## LiLu3Cu2S6 (lithium lutetium copper sulfide) (P31m)
r2SCAN meta-GGA results
calculated direct gap Eg^dir: 2.42 eV

## Nd2MgHfO6 (neodymium magnesium hafnium oxide) (P2_1/c)
HSE06 hybrid DFT results
remark: 4f levels left out
calculated direct gap Eg^dir: 6.25 eV

## GaSbO4 (P2_1/c)
HSE06 hybrid DFT results
calculated direct gap Eg^dir: 3.04 eV
calculated band gap including spin-orbit coupling: 3.04 eV

## LiBC (I4/mcm)
HSE06 hybrid DFT results
calculated direct gap Eg^dir: 1.83 eV

## ordered In0.5Ga0.5N (P-42_1m)
HSE06 hybrid DFT results
calculated direct gap Eg^dir: 1.05 eV
calculated band gap including spin-orbit coupling: 1.04 eV
expt.: In0.5Ga0.5N (alloy, wurtzite, P63mc): band gap = 1.75 eV (film, 295 K, optical absorption)

## Ca2Hg3CdO6 (calcium mercury cadmium oxide) (P6_3/mcm)
HSE06 hybrid DFT results
calculated direct gap Eg^dir: 3.41 eV

## BaAl2Te4 (barium aluminum telluride) (Cccm)
HSE06 hybrid DFT results
calculated direct gap Eg^dir: 2.41 eV
calculated band gap including spin-orbit coupling: 2.03 eV

## Sr10Sb2Te7 (Cmcm)
HSE06 hybrid DFT results
calculated direct gap Eg^dir: 1.71 eV